Compound	Space group	Case	measured	Theory	Remark	Result
bcc Fe	Im-3m	-	shear modulus 82 GPa (polycrystal, electrolytic), Young's modulus 211.4 GPa (293 K, soft iron), C11 234 GPa (bcc, single crystal, 298 K)	GGA-PBEsol	-	DOS near EF (about ±0.2 eV) 0.954 states/eV per atom; average Fermi velocity 4.144 10⁵ m/s; spin polarization near EF 44.32 %; G_VRH 102.1 GPa; isotropic Young's modulus in the Voigt–Reuss–Hill (VRH) scheme 266.5 GPa; elastic tensor component C11 326.7 GPa
GeSe	-	sheet, -3% biaxial strain in its plane	-	GGA-PBEsol	-	lowest zone-center optical phonon frequency (negative if imaginary) 69.31 cm^-1
orthorhombic V2SeS	Pmmn, #59	-	-	GGA-PBEsol	-	maximum first-shell bond length around sulfur 2.318 Å
TaNb3N4	Pm	-	-	GGA-PBE	-	cell volume per atom 13.1 Å³ per atom
monoclinic Fe3CoB4	Pm, #6	under uniaxial strain of +3% in the [010] direction	-	PET-OMat-S (machine-learned potential)	-	strain-induced change in total energy 6.382 meV/atom; uniaxial stress (tension positive) 8.303 GPa
tetragonal Hg2SSe	P4/mmm, #123	-	-	GGA-PBEsol	-	cell volume per atom 21.7 Å³ per atom
zinc-blende ZnSe	F-43m, #216	-1% (001) biaxial strain	unstrained ZnSe (F-43m): electronic permittivity 6.1 (300 K), refractive index 2.4 (infrared)	GGA-PBE	doubtful	mean clamped-ion dielectric constant 7.452; isotropically averaged refractive index n(λ → ∞) 2.730
CsRbFe4As4	Cmmm	-	-	DFT-LDA	-	net spin moment 0.33 μB per atom
trigonal CoNiSi	P3m1, #156	-	-	GGA-PBEsol	-	ρ_calc 7.731 g/cm3; average nearest-neighbor distance ⟨dNN⟩ 2.302 Å; unit-cell edge length a 3.850 Å; lattice parameter c 4.877 Å; average nearest-neighbor distance at the 11-coordinate Si site 2.437 Å
monoclinic YLuSi2O7	C2, #5	+0.8% (001) biaxial strain	-	vdW-DF2	-	average electron effective mass 0.52 m_0
tetragonal Sn2GeSi	P-4m2, #115	under uniaxial strain of -1% in the [110] direction	-	GGA-PBEsol	-	strain-induced change in total energy 0.483 meV/atom; uniaxial stress (tension positive) -0.536 GPa
LuVMo2	P2/m	on the lattice of ScVMo2	-	GGA-PBEsol	-	DOS near EF (about ±0.2 eV) 0.969 states/eV per atom; average Fermi velocity 4.006 10⁵ m/s
orthorhombic KScZr2O6	Amm2, #38	-	-	MACE-MPA-0 (machine-learned potential)	-	cell volume per atom 14.8 Å³ per atom
cubic LaOs4Sb12	Im-3, #204	at 4 GPa	LaOs4Sb12 (Im-3) at ambient pressure: a = 9.308 Å	r²SCAN	-	unit-cell edge length a 9.262 Å; ρ_calc 9.868 g/cm3; average nearest-neighbor distance ⟨dNN⟩ 2.664 Å; smallest first-neighbour distance of osmium 2.613 Å; maximum first-shell bond length around osmium 2.613 Å; ΔV/V0 -3.321 %
cubic CdTe	-	+2.4% uniaxial deformation along [111], cell otherwise fixed	-	r²SCAN	-	strain-induced change in total energy 3.676 meV/atom; uniaxial stress (tension positive) 1.565 GPa
rhombohedral AlNb3	R-3m, #166	lattice fixed to that of AlMo3	-	GGA-PBEsol	-	average nearest-neighbor distance ⟨dNN⟩ 2.695 Å; average nearest-neighbor distance at the 8-coordinate Nb site 2.697 Å